Simulation summary

PET-OMat-S (machine-learned potential) run on AlGa3N4 (Cm), biaxial ε∥ = +1%, (001) plane finished: volume = 12 Å³/atom
PBE+U run on NbMnBa3O7 (Aea2) finished: volume = 15 Å³/atom
DFT (PBE) run on TaNb2N3 (P3m1) finished: density of states within about 0.4 eV of the Fermi level = 0.319 states/eV per atom
DFT (PBE) run on Ti3Hf4C3N4 (I4mm) finished: density = 9.996 g/cm³, mean distance to the nearest neighbour = 2.174 Å, lattice constant a = 3.185 Å, lattice constant c = 31.09 Å, mean distance from the Ti site to its 6 nearest neighbours = 2.232 Å
DFT-LDA run on V2NbTa5C8 (P2/m) (remark: doubtful: it includes the strain energy of another functional's geometry) finished: energy of formation = -0.6 eV/atom
DFT-LDA run on wurtzite indium monophosphide finished: volume = 25 Å³/atom; vs lab value: InP (F-43m): volume = 25.03 Å³/atom (diffraction)
DFT (PBEsol) run on InSc3N4 (R-3m), -4.5% [0001] uniaxial strain finished: volume = 11 Å³/atom
DFT (PBE) run on InAg2 (P63/mmc) finished: density = 9.266 g/cm³, mean distance to the nearest neighbour = 2.836 Å, lattice constant a = 4.828 Å, lattice constant c = 5.870 Å, mean distance from the Ag site to its first shell of neighbours = 3.072 Å
DFT (PBEsol) run on IrNi3Si8 (Cmmm) finished: volume = 14 Å³/atom
DFT (PBEsol) run on WMoPb2O8 (I-4), -3% [110] uniaxial strain (remark: doubtful) finished: mean electron mass = 1.17 m_e
DFT (PBE) run on Y3AlO6 (Cm), +1.5% shear strain between [100] and [010] finished: energy relative to the unstrained cell = 0.901 meV/atom, shear stress = 1.422 GPa
r2SCAN meta-GGA run on InGa3TeSe3 (P3m1) (remark: doubtful: it includes the strain energy of another functional's geometry) finished: energy of formation = -0.6 eV/atom
DFT (PBE) run on ZnTe (zinc telluride) (P63mc) finished: calculated band gap = 1.4 eV; vs lab value: ZnTe (zincblende, F-43m): band gap = 2.3 eV
DFT (PBEsol) run on AlGa2P3 (I-4m2) finished: volume = 20 Å³/atom
PET-OMat-S (machine-learned potential) run on MoCuKN2 (P-4m2) finished: elastic constant C11 = 142.9 GPa, elastic constant C12 = 114.3 GPa, elastic constant C13 = 19.70 GPa, elastic constant C33 = 94.98 GPa, elastic constant C44 = -8.15 GPa
DFT (PBE) run on clausthalite (lead monoselenide), biaxial ε∥ = -0.8%, (001) plane (remark: without LO-TO splitting) finished: top optical phonon = 46 cm-1; vs lab value: unstrained PbSe (NaCl type, Fm-3m): zone-centre TO phonon = 44 cm⁻¹ (77 K)